Simulation summary

formula, space group, case, functional, remark, result, measured
TaMoS4, P-6m2, -, PBE+D3(BJ), -, a 3.228 angstrom; c lattice constant 11.99 angstrom; density 6.218 g/cm³; average nearest-neighbor distance 2.434 angstrom, -
NiCu2Sn, "Pmmn, orthorhombic", -, PET-OMat-S (machine-learned potential), -, G_VRH 40.24 GPa; aggregate Young's modulus Y (VRH) 109.1 GPa; Poisson's ratio (Voigt–Reuss–Hill average) 0.356; polycrystalline longitudinal sound velocity 4.431 km/s; polycrystalline shear wave velocity 2.097 km/s; θ_D from elastic constants 292.8 K, -
Ni2In3, "P-3m1, trigonal", -, r²SCAN, -, average volume per atom 17.6 Å³/atom, volume = 17.65 Å³/atom (diffraction)
Sn2Si4C3Ge3, P3m1, at 1 GPa, vdW-DF-cx, -, density of states N(E) averaged over approximately E_F ± 0.4 eV 0.263 states/eV per atom, -
hexagonal lithium iodide, -, -, HSE06@PBE, -, calculated E_gap 5.36 eV, "LiI (P63mc): optical gap = 6.12 eV (film, exciton spectrum)"
Mg10AlAs, Amm2, -, MACE-MPA-0 (machine-learned potential), -, minimum optical phonon frequency ω_min at the Γ point (imaginary modes negative) 35.35 cm^-1, -
BaZn, "Pm-3m, cubic", -, r²SCAN, -, average volume per atom 34.4 Å³/atom, -
zinc-blende GaP, F-43m, -1.2% biaxial strain in the (001) plane, PBEsol+D3, -, electron effective mass 0.32 m_e, "unstrained GaP (zincblende, F-43m): electron mass = 0.35 m_e"
Cd3S2Se, "P2/m, monoclinic", -, PET-OMat-S (machine-learned potential), -, average volume per atom 21.8 Å³/atom, -
Cs2NaCoF6, Fm-3m, -, PET-OMat-S (machine-learned potential), -, minimum optical phonon frequency ω_min at the Γ point (imaginary modes negative) 74.36 cm^-1, -
rutile-type nickel fluoride, -, -, GGA-PBEsol, doubtful, density 5.037 g/cm³; average nearest-neighbor distance 1.950 angstrom; a 4.560 angstrom; c lattice constant 3.066 angstrom; mean Ni-site bond distance (CN = 6) 1.979 angstrom, "density = 4.72 g/cm³ (pycnometry in benzene), a = 4.65, c = 3.083 Å (rutile)"
GeSSe, "P3m1, trigonal", -, PBE+D3, -, bulk modulus B 36 GPa, -